Calculated properties

[r2SCAN meta-GGA] monoclinic sodium vanadyl phosphate (space group Cc, No. 9): volume = 11.0 Å³/atom [observed: NaVO(PO4) (P21/c): volume 11.10 Å³/atom (293 K, diffraction)]
[r2SCAN+U] orthorhombic iron(II) oxide (space group Cccm, No. 66): magnetic moment = 0.00 μB/atom
[DFT (PBE)] RbLiBeCl4 (space group I-4): density = 2.07 g/cm³, energy above competing phases = 10 meV/atom, cohesive energy = 3.45 eV/atom
[HSE06 hybrid DFT] Cs2ScInBr6 (space group Fm-3m): calculated band gap = 3.20 eV
[r2SCAN+rVV10] monoclinic chloryl fluoride (space group Cm, No. 8): volume = 15.9 Å³/atom
[PBEsol+DMFT at 600 K, paramagnetic] hexagonal ZnCr₂Se₄ (space group P6₃mc, No. 186), double counting: following, kelvin: 600: gap of the paramagnet by DMFT = 0.9 eV, paramagnet's largest lasting local moment along one axis by DMFT = 3.3 μB, largest instantaneous local moment along one axis by DMFT = 3.45 μB [observed: ZnCr2Se4 (spinel, Fd-3m): optical gap 1.3 eV (298 K)]
[r2SCAN meta-GGA] cubic Y₂Pd₆B (space group Fm-3m, No. 225): formation energy = -0.84 eV/atom
[r2SCAN meta-GGA] hexagonal Gd₃Co₁₁B₄ (space group P6/mmm, No. 191): volume = 11.9 Å³/atom
[r2SCAN meta-GGA] tetragonal KSnO₂F (space group P4/mmm, No. 123): density = 5.04 g/cm³, energy above competing phases = 173 meV/atom, cohesive energy = 4.25 eV/atom
[r2SCAN meta-GGA] Ba2IBrF2 (space group P4/nmm): density = 5.21 g/cm³, energy above competing phases = 10 meV/atom, cohesive energy = 4.71 eV/atom
[DFT (PBE)] hexagonal ScTiSn (space group P6₃/mmc, No. 194): formation energy = -0.39 eV/atom
[r2SCAN+rVV10] MgMnSi (space group P4/nmm): density = 3.59 g/cm³, energy above competing phases = 43 meV/atom, cohesive energy = 3.62 eV/atom, states at Fermi level = 0.40 per eV per atom
[r2SCAN+rVV10] rhombohedral MnFe₂S₄ (space group R3m, No. 160): formation energy = -0.68 eV/atom
[HSE06 hybrid DFT] LaInSiO5 (space group C2/c): magnetic moment = 0.00 μB/atom
[r2SCAN+rVV10] monoclinic AgTe₂Br (space group P2₁/c, No. 14): density = 5.95 g/cm³, energy above competing phases = -9 meV/atom, cohesive energy = 2.64 eV/atom
[r2SCAN meta-GGA] RbFeZnP2 (space group I-4m2): density = 4.07 g/cm³, energy above competing phases = 46 meV/atom, cohesive energy = 3.20 eV/atom
[r2SCAN meta-GGA] hexagonal Nb₂Co₃Ni (space group P6₃/mmc, No. 194): density = 8.95 g/cm³, energy above competing phases = 21 meV/atom, cohesive energy = 5.40 eV/atom, states at Fermi level = 0.76 per eV per atom
[HSE06 hybrid DFT] hexagonal Na₂YCuSe₃ (space group P6₃/mmc, No. 194): volume = 23.4 Å³/atom
[r2SCAN+U] triclinic AgCrF₅ (space group P-1, No. 2): density = 4.59 g/cm³, energy above competing phases = 14 meV/atom
[r2SCAN+U] trigonal Ba₂CoPtO₆ (space group P-3m1, No. 164): volume = 14.2 Å³/atom
[DFT (PBE)] monoclinic potassium hypophosphite (space group C2/c, No. 15): calculated least direct gap = 5.11 eV
[r2SCAN+rVV10] monoclinic Tl₃TmTeSe₅ (space group Cm, No. 8): shear modulus = 17 GPa, Young's modulus = 44 GPa
[HSE06 hybrid DFT] monoclinic sodium yttrium oxide (space group C2/c, No. 15): magnetic moment = 0.00 μB/atom
[r2SCAN meta-GGA] Rb2NaIrO5 (space group Fmm2): formation energy = -1.27 eV/atom